DFT results

According to r2SCAN+rVV10, Mo1 Nb1 Ti1 Zn1 [No. 99] has an atomic volume of 16.0 Å³ per atom.
According to PET-MAD-S 1.6 (machine-learned potential), Ta10MoW [C2/m] (+0.75% biaxial strain in the (001) plane) has a strain-induced change in total energy of 1.236 meV per atom and an average in-plane stress (tensile positive) of 1.499 GPa.
At the r2SCAN+SOC level, Cd5 Se8 Sn3 [No. 166] (+3% biaxial strain in the (0001) plane, other dimensions held) shows a DOS near EF (about ±0.4 eV) of 0.146 states/eV per atom.
According to PBEsol+U, As1 La2 O8 V1 [No. 119] (remark: doubtful) has a hole effective mass (harmonic mean over directions) of 3.663 m0.
According to r²SCAN, MgCdSe2 [R3m] (remark: without LO-TO splitting) has a highest-frequency Γ mode without LO–TO splitting of 281 cm^-1.
At the GW (G0W0@r2SCAN) level, IGZO [No. 160] shows a computed minimum direct energy gap of 3.090 eV. Experiment gives InGaZnO4 (R-3m) a band gap of 3.27 eV (powder, optical gap).
According to r²SCAN, Ba1 O1 Te1 Zn1 [No. 186] has an atomic volume of 25.9 Å³ per atom.
At the GGA-PBEsol level, C2 P1 Ti4 Zn1 [No. 187] shows a bulk resistivity at room temperature of 47.4 uOhm cm.
At the GGA-PBEsol level, CdZrSeO6 [P312] (remark: without LO-TO splitting) shows a highest-frequency Γ mode without LO–TO splitting of 671 cm^-1.
According to DD-RSH-CAM, K2 Li1 Sb1 [No. 216] has a computed minimum direct energy gap of 1.888 eV.
At the GGA-PBEsol level, SnCdS2 [P3m1] shows an atomic volume of 24.9 Å³ per atom.
According to GGA-PBEsol, Co2 Sn1 Ti1 [No. 225] (on the lattice of HfCo2Sn) has a computed bandgap of 0.00 eV.
According to PET-OMat-S (machine-learned potential), Hf1 Mo1 Ni6 [No. 187] has a lowest optical phonon frequency at Γ (imaginary shown as negative) of 106.5 cm^-1.
At the GGA-PBEsol level, Ba2Rh [P63mc] shows a bulk elastic modulus of 13 GPa.
At the PET-OMat-S (machine-learned potential) level, KIrS2 [R3m] shows an atomic volume of 20.6 Å³ per atom.
At the PET-OMAD-S (machine-learned potential) level, Ag1 Al2 Cu1 Se4 [No. 82] shows a speed of sound (shear waves, polycrystal) of 2.048 km/s and an elastic-constant Debye temperature TD of 242.5 K.